| Formula | Symmetry | System | Method | Remark | Result | experiment |
|---|---|---|---|---|---|---|
| MnFe4Co2Pt intermetallic | No. 139 | - | r2SCAN meta-GGA | - | longitudinal wave speed c_L in a polycrystal 5.348 km/s; shear sound speed (polycrystalline) 2.912 km/s; Debye temperature Θ_D from the average sound velocity 417.0 K | - |
| NaGaS2 | I-42d | on the lattice of AgGaS2 | DFT-LDA | - | electron band mass 0.30 m₀ | - |
| C6H6BIO2 | No. 2 | - | r2SCAN meta-GGA | - | electron band mass 1.75 m₀ | - |
| ferroelectric LiTaO3 | - | +2% uniaxial deformation along [1-100], cell otherwise fixed | DFT (PBEsol) | doubtful | electron band mass 0.83 m₀ | - |
| copper mercury tin sulfide (Cu2HgSnS4) | No. 121 | -4.5% [100] uniaxial strain | r2SCAN meta-GGA | - | lattice parameter c 11.13 Å; D_calc 5.640 g cm⁻³; mean nearest-neighbor separation 2.351 Å; minimum first-shell distance around Cu 2.301 Å; longest Cu bond length in the first coordination shell 2.301 Å; mean lateral strain ε_lat 1.868 % | unstrained Cu2HgSnS4 (stannite, I-42m): a = 5.566, c = 10.88 Å (300 K), density = 5.646 g/cm³ (300 K, X-ray) |
| TiVGe | I4/mmm | - | RPA@r2SCAN | - | heat of formation -0.6 eV/atom | - |
| NpS | Fm-3m | - | DFT (PBEsol) | - | D_calc 11.38 g cm⁻³; mean nearest-neighbor separation 2.697 Å; lattice parameter along the a axis 5.395 Å; ⟨d⟩ from the S site to its 6 NNs 2.697 Å | a = 5.527 Å |
| RbMgAs | P4/nmm | on the lattice of RbMgSb | DFT (PBEsol) | - | electron band mass 0.10 m₀ | - |
| Tl | No. 229 | - | PET-OMat-S (machine-learned potential) | - | V/N 31 Å3/atom | volume = 29.25 Å³/atom (diffraction) |
| Nb6Mo5Co | Immm | - | SOGGA11 | - | V/N 16 Å3/atom | - |
| C20H10N4O2 | No. 2 | - | PET-OMat-S+D3(BJ) (machine-learned potential) | - | V/N 10 Å3/atom | volume = 10.30 Å³/atom (296 K, diffraction) |
| ruthenium nickel silicide (Ru3NiSi4) | No. 146 | - | SevenNet-0 (machine-learned potential) | - | shear modulus (VRH average) 40.69 GPa; E_Hill 114.1 GPa; elastic stiffness c11 276.6 GPa; elastic stiffness c12 173.8 GPa; elastic stiffness c13 149.1 GPa; elastic stiffness c33 249.8 GPa | - |
| Mg2Cd2S3Se | No. 38 | - | HSE06 hybrid DFT | - | lattice parameter along the a axis 4.133 Å; lattice constant b 8.290 Å; lattice parameter c 11.62 Å; D_calc 3.742 g cm⁻³; mean nearest-neighbor separation 2.496 Å | - |
| MnNiZn2 intermetallic | No. 139 | under 3 GPa | HSE06 hybrid DFT | doubtful: it relaxed to a cell whose proportions differ from the given one's by over 8% | V/N 13 Å3/atom | - |
| AlIrLi2 intermetallic | No. 139 | cell parameters taken from MgIrLi2 | DFT (PBEsol) | doubtful | average DOS within approximately ±0.2 eV of the Fermi level 0.403 states/eV per atom; mean magnitude of the group velocity on the Fermi surface 6.428 10⁵ m/s | - |
| Cd3Hg2Te5 | Imm2 | - | DFT (PBEsol) | without LO-TO splitting | highest optical phonon frequency at Γ 151 1/cm | - |
| LiPtPd2 | P4/mmm | - | DFT (PBEsol) | - | lowest optical phonon frequency at Γ (imaginary shown as negative) 131.4 1/cm | - |
| Zn2B2SiO7 | P-421m | - | SevenNet-0 (machine-learned potential) | - | heat of formation -2.1 eV/atom | - |
| Pd5AuC2 | C2 | - | HSE06 hybrid DFT | - | average DOS within approximately ±0.2 eV of the Fermi level 0.245 states/eV per atom | - |
| tantalum tin carbide (Ta5Sn2C3) | No. 166 | - | r2SCAN meta-GGA | - | average DOS within approximately ±0.2 eV of the Fermi level 0.440 states/eV per atom | - |
| Sn3Ge7Si2 | No. 8 | - | r2SCAN meta-GGA | - | minimum first-shell distance around Ge 2.400 Å; longest Ge bond length in the first coordination shell 2.658 Å | - |
| La2RhPt3Sn4 | P-4m2 | - | r2SCAN+rVV10 | doubtful | average DOS within approximately ±0.2 eV of the Fermi level 0.576 states/eV per atom | - |
| HfNb2TiO8 | P2/m | - | PBEsol+SOC | - | calculated bandgap energy 0.0 eV | - |
| Pt6GeSi2 | No. 63 | - | r2SCAN meta-GGA | - | D_calc 15.12 g cm⁻³; mean nearest-neighbor separation 2.475 Å; lattice parameter along the a axis 6.078 Å; lattice constant b 16.79 Å; lattice parameter c 5.594 Å | - |